Calculated properties

[GGA-PBEsol] CoCuSbAs(11-20) surface (P3m1, No. 156), 7.6 Å thick layer: specific surface energy = 0.94 J m⁻²
[SevenNet-l3i5+D3(BJ) (machine-learned potential)] InGaS3 (R32): V/N = 20.3 A^3/atom
[r²SCAN] ordered Cd0.5Zn0.5Te(11-20) surface (P3m1, No. 156), 6.6 Å thick layer: E_vac − E_CBM = 3.40 eV
[LDA] MnSSe (P2/m, No. 10): D(E) averaged from about 0.2 eV below to about 0.2 eV above EF = 0.616 states/eV per atom, spin polarization around the Fermi energy = -24.92 %, largest on-site spin moment = 2.603 μ_B
[PET-MAD-S 1.6 (machine-learned potential)] SnSi2C3(100) surface (Imm2, No. 44), 4.9 Å thick layer: specific surface energy = 2.49 J m⁻²
[r²SCAN] tungsten tin telluride WSnTe4 (Imma, No. 74), (110) facet, 11.1 Å thick layer (remark: doubtful: the cells may differ in a second way, such as a distortion that only some of them made, so their differences needn't come from the stated change): work function Φ = 4.70 eV
[GGA-PBE] ordered AlP0.25As0.5Sb0.25 (P-42m, No. 111), phosphorus-site silicon, site fraction 1/8: calculated width of the largest electronic gap close to EF = 0.615 eV, calculated E_LUMO − E_HOMO = 0.000 eV
[PBE+D3(BJ)] β-zirconium nitride iodide, nanosheet, number of layers: 2: electron band mass = 0.61 mₑ
[HSEsol] Pt3SSe5, sulfur-site phosphorus in a sheet, site fraction 1/4 (remark: doubtful): calculated width of the largest electronic gap close to EF = 0.957 eV
[PBE+D3(BJ)] ScSbSeTe2 (R3m, No. 160), nanosheet, 1 ML: calculated direct band gap = 1.189 eV
[PET-OMat-S (machine-learned potential)] ordered Ta2.5Nb0.5B2 (P4/m, No. 83): shear modulus (VRH average) = 165.5 GPa, Young's modulus E in the Hill approximation = 408.9 GPa, max. Γ phonon freq. (computed cell) = 599.0 cm^-1, mixing energy relative to Nb3B2 and Ta3B2 in the P4/mbm structure = 2.414 meV/atom, Poisson's ratio (Voigt–Reuss–Hill average) = 0.235, longitudinal wave velocity of the polycrystalline aggregate = 5.939 km s⁻¹
[r²SCAN] platinum nickel silicide PtNiSi2 (Pmc21, No. 26), (010) facet, 11.7 Å thick layer: density of states at the Fermi level = 0.546 states/eV per atom
[GGA-PBEsol] thortveitite-type In2Ge2O7 (C2/m), (110) surface, 5.2 Å film: E_vac − E_CBM = 5.82 eV
[PET-MAD-S 1.6+D3(BJ) (machine-learned potential)] ordered AlSe0.5S0.5(100) surface (Pmn21, No. 31), 9.4 Å thick layer: specific surface energy = 0.80 J m⁻²
[GGA-PBE] barium scandium tantalum oxide Ba2ScTaO6 (P4/mmm, No. 123), oxygen-site chlorine (next to 1 Ta), site fraction 1/24: ΔE_sub = 3.45 eV
[LDA] HfTiO4 (Pc): shortest interatomic distance = 1.825 angstrom
[rVV10] InSbSe3 (R3m, No. 160): calculated direct band gap = 0.637 eV [experiment: InSbSe3 (Pnma): band gap 0.92 eV (optical measurement)]
[GGA-PBEsol] PdTe2 (palladium ditelluride) (P-3m1, No. 164): D(E) averaged from about 0.2 eV below to about 0.2 eV above EF = 0.463 states/eV per atom, mean Fermi velocity ⟨vF⟩ = 7.116 10⁵ m/s
[GGA-PBE] strontium lanthanum iron oxide Sr2LaFeO6 (R-3, No. 148), strontium-site sodium, site fraction 1/6: ΔE_sub = 4.09 eV
[LDA] ordered Sn0.5Ge0.5N (Ima2, No. 46): V/N = 13.5 A^3/atom
[GGA-PBE] MgZnO2, (001) film, about 9 Å thick ({100} on the underlying cubic axes), with Ca for the outermost Zn: ionization potential = 2.59 eV
[GGA-PBEsol] GaBP2 (R3m, No. 160): shear sound speed (polycrystalline) = 4.626 km s⁻¹, Debye temperature from elastic wave velocities = 608.7 K
[PBE+D3(BJ)] ordered W0.75Mo0.25STe (Pm, No. 6): D(E) averaged from about 0.4 eV below to about 0.4 eV above EF = 0.325 states/eV per atom
[GGA-PBE] ordered Mg0.2Zn0.8S0.2Se0.8(11-20) surface (R3m, No. 160), 4.0 Å thick layer: specific surface energy = 0.25 J m⁻²